DFT results

formula; space group; case; functional; remark; top zone-centre optical mode [1/cm]; experiment
trigonal Al2GaN3; P-3m1, no. 164; -; DFT (PBEsol); without LO-TO splitting; 762; -
GeSi7C7Sn; P3m1; -; GFN1-xTB (tight binding); without LO-TO splitting; 855; -
hexagonal AgBSi; P6_3/mmc, no. 194; -; MACE-MPA-0 (machine-learned potential); "doubtful: it relaxed to a cell whose proportions differ from the given one's by over 8%; without LO-TO splitting"; 700; -
HgI2 (mercury(II) iodide); -; nanosheet; DFT (PBEsol); without LO-TO splitting; 136; -
ordered WSe0.5Te1.5; -; nanosheet, in-plane uniaxial ε = +3%, ⊥ shortest lattice translation, other dimensions kept constant; PET-OMat-S (machine-learned potential); without LO-TO splitting; 256; -
ScFeS3; Pm-3m; -; SevenNet-0 (machine-learned potential); without LO-TO splitting; 522; -
cubic Cs2SiF6 (cesium fluorosilicate); Fm-3m, no. 225; -; PET-MAD-S 1.6+D3(BJ) (machine-learned potential); without LO-TO splitting; 724; highest zone-centre phonon 723 cm⁻¹ (powder, infrared absorption in Nujol mull)
tetragonal SiO2 (silicon dioxide); I4_1/amd, no. 141; -; DFT (PBE); without LO-TO splitting; 900; SiO2 (P42/mnm): highest zone-centre phonon 966.2 cm⁻¹ (Raman)
tetragonal BaCaO6Sn2; P4/mmm, no. 123; -; rigid-ion Morse (force field); without LO-TO splitting; 790; -
B1 silver(I) bromide; -; -; DFT (PBEsol); without LO-TO splitting; 88; highest zone-centre phonon 85 cm⁻¹ (25 K, far-infrared reflection)
Janus SSeSn; -; -; optB88-vdW; without LO-TO splitting; 289; -
tetragonal BrClH2Sr2; P4mm, no. 99; at p = 4 GPa; PET-OMAD-S (machine-learned potential); without LO-TO splitting; 1009; -
WTe2 (tungsten telluride); -; nanosheet; Stillinger-Weber (force field); without LO-TO splitting; 264; -
trigonal CoMn2O3; P-3m1, no. 164; -; rigid-ion Morse (force field); "doubtful: it relaxed to a cell whose proportions differ from the given one's by over 8%; without LO-TO splitting"; 630; -
monoclinic Si8Ti3W4Zr; Pm, no. 6; -; MACE-MPA-0 (machine-learned potential); "doubtful: it relaxed to a cell whose proportions differ from the given one's by over 8%; without LO-TO splitting"; 416; -
tetragonal Be4CdSe5; I-4m2, no. 119; -; DFT (PBE); without LO-TO splitting; 565; -
tetragonal ClMgP3Zr2; P4/mmm, no. 123; -; DFT (PBEsol); without LO-TO splitting; 352; -
MgCd2SnO4; P3m1; -; SevenNet-0 (machine-learned potential); without LO-TO splitting; 503; -
trigonal CaSb2Sn2; P-3m1, no. 164; -; DFT (PBE); without LO-TO splitting; 115; -
monoclinic As2Ga3In3Sb4; Cm, no. 8; -; PET-OMAD-S (machine-learned potential); without LO-TO splitting; 224; -
Si (silicon); -; nanosheet; PET-MAD-S 1.6 (machine-learned potential); without LO-TO splitting; 609; -
ZrHf2SSe5; P3m1; +1% uniaxial strain along [0001], other dimensions held; rVV10; without LO-TO splitting; 286; -
MoS2 (molybdenum disulphide); -; nanosheet, uniaxial strain of +0.5% parallel to the shortest primitive vector; MACE-MPA-0 (machine-learned potential); without LO-TO splitting; 447; -
cubic Ba2AlTaO6 (barium aluminum tantalate); Fm-3m, no. 225; -; DFT (PBEsol); without LO-TO splitting; 780; -
tetragonal La2CH2; I-4m2, no. 119; -; r2SCAN meta-GGA; without LO-TO splitting; 1223; -
trigonal B2C2HgLi; P-3m1, no. 164; -; PET-OMat-S (machine-learned potential); without LO-TO splitting; 780; -
GaAlPSb; Pmm2; -; DFT (PBE); without LO-TO splitting; 379; -
double perovskite Cs2AgInBr6; Fm-3m; -; SevenNet-0 (machine-learned potential); without LO-TO splitting; 156; -
tetragonal ordered ZnS0.5Se0.5; P-4m2, no. 115; (110)-plane biaxial strain: +2.4%; Stillinger-Weber (force field); without LO-TO splitting; 433; -
TaNi3; Fm-3m; -; EAM (force field); without LO-TO splitting; 254; -
cubic MnW; Pm-3m, no. 221; -; DFT (PBEsol); "not the ground state; without LO-TO splitting"; 154; -
hexagonal MoSeTe; P-6m2, no. 187; (0001)-plane biaxial strain: +2.4%; rev-vdW-DF2; without LO-TO splitting; 320; -